Simulation summary

Q: What does GGA-PBEsol give for a sheet of WMoS4?
A: The CBM depth below vacuum is 5.62 eV.

Task: estimate the r²SCAN result for a two-dimensional crystal of VTa<sub>2</sub>S<sub>6</sub>.
Answer: total magnetic moment per atom 0.33 Bohr magnetons per atom

Task: estimate the r²SCAN result for a (111)-oriented film of Cu (film thickness ~10 Å).
Answer: density of states within about 0.2 eV of the Fermi energy 0.308 states/eV per atom

Q: What does GGA-PBE give for the Al<sub>2</sub>Ti<sub>4</sub>CN(10-10) surface (P-3m1) (5.2 Å thick layer)?
A: The density of states within about 0.2 eV of the Fermi energy is 0.802 states/eV per atom.

Task: estimate the LDA (VWN) result for a two-dimensional crystal of GeBi<sub>2</sub>Te<sub>4</sub> (R-3m) (2L).
Answer: theoretical smallest valence-to-conduction band gap at the same k-point 0.587 eV
As measured, bulk GeBi2Te4 (R-3m) has a band gap of 0.18 eV.

Q: What does GGA-PBEsol give for the MoTaC<sub>2</sub>(11-20) surface (P-6m2) (8.9 Å thick layer)?
A: The work function φ is 4.12 eV.

Q: What does PET-OMat-S (machine-learned potential) give for quartz (SiO<sub>2</sub>) (P3<sub>2</sub>21)?
A: The atomic volume is 13.3 A^3/atom.
Experiment gives it a volume of 12.58 Å³/atom (diffraction).

Q: What does GGA-PBE give for the ordered IrGe<sub>0.5</sub>Si<sub>0.5</sub>(100) surface (P2<sub>1</sub>) (4.8 Å thick layer)?
A: The avg. NN distance r<sub>NN</sub> is 2.466 Å, the separation of the film's two opposite outermost atomic planes is 3.303 Å and the shortest interatomic distance is 2.403 Å.

Q: What does GGA-PBEsol give for the (0001) surface of hexagonal diamond Si (P63/mmc) (9.5 Å film, hydrogen-capped)?
A: The theoretical smallest valence-to-conduction band gap at the same k-point is 1.324 eV.
In experiments on bulk Si (diamond, Fd-3m), the smallest direct gap is 3.4 eV (approximate).

Task: estimate the HSE06@PBE result for the RbBSe<sub>3</sub>(010) surface (P2<sub>1</sub>/c) (12.3 Å thick layer).
Answer: CBM depth below vacuum 1.75 eV

Task: estimate the HSEsol result for a neutral Ge vacancy (site 4 of 9) in Ge9Si (Cm) (30-atom cell) (remark: doubtful: the moment doesn't fit the electron count, so bands are partly filled on this k-mesh).
Answer: theoretical HOMO-LUMO energy gap ΔE<sub>HL</sub> 0.000 eV, net spin magnetic moment per cell 1 μB and largest local magnetic moment (spin contribution) 0.107 μB

Task: estimate the r²SCAN result for ordered NaMgSb<sub>0.75</sub>P<sub>0.25</sub> (Cm).
Answer: atomic volume 30.4 A^3/atom